First-principles data

HSE gives Ba2TlTaO6 (space group Fm-3m) (+0.8% [001] uniaxial strain) a calculated direct gap E_g,dir of 4.264 eV, an E_strained − E_unstrained of 0.488 meV per atom and a σ_uniaxial (tensile > 0) of 1.305 GPa.
r²SCAN predicts that HfMoWC2 (space group R3m) has an E_f of -0.2 eV per atom.
SCAN+rVV10 predicts that Pb4S3Se (space group P4/mmm) has a volume per atom of 27 A^3/atom.
PBEsol+DMFT gives TbMn2Si2 (space group I4/mmm) (remark: not the ground state) a maximum long-time d-shell magnetic moment in the paramagnetic phase of 1.805 Bohr magnetons and a largest instantaneous d-electron local moment of 2.532 Bohr magnetons.
GGA-PBEsol predicts that KGaSe2 (space group I4/mcm) has a bulk modulus B_0 of 26 GPa.
HISS gives wurtzite MnO (space group P63mc) (remark: not the ground state) a largest single-site spin moment (m_max) of 4.340 Bohr magnetons. In experiments on MnO (phase not stated), the ordered moment is 4.58 μB (for Mn, type-II antiferromagnetic phase).
HSE gives Ir2Cu2Pd (space group R-3m) (remark: without LO-TO splitting) an ω_max(Γ) of 237 1/cm.
HSE predicts that InB3As4 (space group Cm) has a calculated direct gap E_g,dir of 0.738 eV.
r²SCAN predicts that CaIn2PbI3Br3 (space group P1) has a total (electronic + ionic) dielectric constant of 18.
DFT-LDA predicts that CaMgS2 (space group Cmcm) has a calculated direct gap E_g,dir of 2.861 eV.
GGA-PBEsol gives CaHfNb2B8 (space group Immm) a Debye temperature Θ_D from the average sound velocity of 883.2 K.
GGA-PBEsol gives LiCaRuGa3 (space group R3m) (+1.5% biaxial strain in the (0001) plane) a lowest optical-branch frequency at the BZ center (negative for an imaginary mode) of 105.9 1/cm.
GFN1-xTB (tight binding) predicts that Pb5Se3Te2 (space group Immm) (remark: without LO-TO splitting) has an ω_max(Γ) of 184 1/cm.
GGA-PBEsol predicts that BaSrMg4Ag6 (space group P6/mmm) has a bulk modulus B_0 of 51 GPa.
RPA@r²SCAN predicts that Li6PO5I (space group F-43m) has an E_f of -2.3 eV per atom.
r²SCAN predicts that FrCsAgGaF6 (space group F-43m) has a total (electronic + ionic) dielectric constant of 8.
GGA-PBEsol predicts that BaCu4As2 (space group Cmmm) (+2.4% biaxial strain parallel to (100)) has a volume per atom of 18 A^3/atom. Experiment gives unstrained BaCu4As2 (R-3m) a volume of 18.09 Å³/atom (diffraction).
r²SCAN gives YInCu2Te4 (space group P2/m) a ρ of 6.200 g/cc, a mean nearest-neighbor separation of 2.685 Å, an a-axis length of 7.086 Å, a b lattice parameter of 4.309 Å, a length of lattice vector c of 7.411 Å and a conventional-cell β of 95.34 degrees.
PET-OMat-S (machine-learned potential) predicts that In2Al2P3Sb (space group R3m) has a volume per atom of 26 A^3/atom.
DFT-LDA predicts that SbBN2 (space group P-4m2) (remark: doubtful: it relaxed to a cell whose proportions differ from the given one's by over 8%) has an electronic density of states near the Fermi level (within about 0.2 eV) of 0.508 states/eV per atom and a Fermi velocity averaged over the Fermi surface of 4.159 10⁵ m/s.
GGA-PBEsol gives ZrTaB4 (space group Immm) (remark: without LO-TO splitting) an ω_max(Γ) of 808 1/cm.
PBEsol+SOC predicts that inverse Heusler Mn2FeGa (space group F-43m) (-3% biaxial (001) strain at constant perpendicular cell length) (remark: doubtful) has a total magnetic moment per atom of 0.3 μB per atom. When unstrained Mn2FeGa (tetragonal Heusler (D0_22-type), I4/mmm) is measured, the saturation moment per atom is 0.1775 μB (5 K, magnetometry).
HSE predicts that K2Ag2Cd2Se3S (space group P1) (remark: doubtful: it includes the strain energy of another functional's geometry) has a ΔE_mix vs. P2/c KAgCdSe2 and P2/c KAgCdS2 of 1.045 meV per atom.
HSE predicts that Cd2AsCl (space group I-42d) has a calculated direct gap E_g,dir of 1.478 eV.
HSE predicts that Al5Bi3Se3 (space group Pmm2) has a calculated direct gap E_g,dir of 0.606 eV.
M06-SX predicts that PtNiTe4 (space group P2/m) has a calculated E_g of 0.0 eV.
DFT-LDA gives PdAl (space group P2_13) an electronic density of states near the Fermi level (within about 0.2 eV) of 0.260 states/eV per atom.
DD-RSH-CAM predicts that BaInSiH (space group P3m1) has a calculated E_g of 0.9 eV.
r²SCAN gives La3P2Se (space group Immm) an electronic density of states near the Fermi level (within about 0.2 eV) of 0.298 states/eV per atom.
r²SCAN predicts that MnPt2Ni9 (space group P-3m1) has a ρ of 11.49 g/cc, a mean nearest-neighbor separation of 2.528 Å, an a-axis length of 5.094 Å, a length of lattice vector c of 6.261 Å, an average nearest-neighbor distance around Mn (CN = 12) of 2.545 Å and an average nearest-neighbor distance around Pt (CN = 12) of 2.553 Å.
PET-OMat-S (machine-learned potential) predicts that Sn3Ge2 (space group Imm2) (at 0.5 GPa) has a lowest optical-branch frequency at the BZ center (negative for an imaginary mode) of 35.85 1/cm.
r²SCAN predicts that VFeRhPt (space group Pmmm) (remark: doubtful) has an a-axis length of 3.693 Å, a b lattice parameter of 3.814 Å, a length of lattice vector c of 3.882 Å, a ρ of 12.29 g/cc, a mean nearest-neighbor separation of 2.655 Å and a shortest Rh–neighbor distance in the first coordination shell of 2.655 Å.